| crystal | space group | case | experiment | theory | remark | result |
|---|---|---|---|---|---|---|
| ZnCdBr2I2 | #25 | - | - | HSE06@PBE | - | theoretical direct band gap 3.004 eV |
| SnGe3O8 | C2 | - | - | DFT-PBE | - | mean atomic volume 16.6 Å^3/atom |
| Cd2STe | #156 | - | - | PET-OMat-S (machine-learned potential) | - | mean atomic volume 31.0 Å^3/atom |
| NbCrS4 | #187 | under biaxial strain of -0.5% in the (0001) plane | - | rVV10 | doubtful | strain perpendicular to the (0001) plane 0.253 % |
| Ge3C2Si | #194 | - | - | DFT-PBEsol | - | B0 112 GPa |
| TiGeSi4N8 | F-43m | - | - | revPBE | doubtful: it includes the strain energy of another functional's geometry | formation energy from the elements -0.79 eV atom⁻¹ |
| pyrite-type PtAs2 | - | - | Debye temperature 325 K (approximate) | rev-vdW-DF2 | - | aggregate compressional wave velocity VP 4.921 km/s; S-wave velocity of the polycrystalline material 2.860 km/s; ΘD (elastic) 356.4 K |
| Li6AsO5Cl | #216 | under biaxial strain of +1.5% in the (001) plane | - | DFT-PBEsol | - | mean atomic volume 11.5 Å^3/atom |
| Sr2N | #166 | uniaxial [0001] strain of +0.8% | - | PET-OMAD-S (machine-learned potential) | - | mean atomic volume 30.7 Å^3/atom |
| hcp Ru | P63/mmc | +1% biaxial strain in the (0001) plane | unstrained Ru (P63/mmc): volume 13.55 Å³/atom (diffraction) | DFT (LDA) | - | mean atomic volume 13.3 Å^3/atom |
| Ti2Cl3Br3 | - | atomically thin sheet, biaxial strain ε∥ = +1% | - | DFT-HSE06 | - | net magnetic moment μ 0.25 μB/atom |
| NbMo5 | Cmmm | +2% biaxial strain in the (001) plane, other dimensions held | - | PET-MAD-S 1.6 (machine-learned potential) | - | strain-induced change in total energy 15.88 meV per atom; average in-plane normal stress (+ tensile, − compressive) 7.734 GPa |
| Ga2AlAs3 | P3m1 | -0.75% biaxial strain in the (0001) plane | - | RPBE+D3(BJ) | - | hole eff. mass (directional harmonic avg.) 0.138 m₀ |
| ZnMgO2 | #160 | under biaxial strain of +2.4% in the (0001) plane | - | rigid-ion Morse (force field) | - | strain-induced change in total energy 9.708 meV per atom; average in-plane normal stress (+ tensile, − compressive) 5.321 GPa |
| NbTaLi2O6 | #148 | under biaxial strain of +3% in the (0001) plane | - | DFT-r2SCAN | - | theoretical direct band gap 3.223 eV |
| FePtPdNi | Pmmm | +2% uniaxial strain along [001] | - | DFT-PBE | - | theoretical band gap 0.00 eV |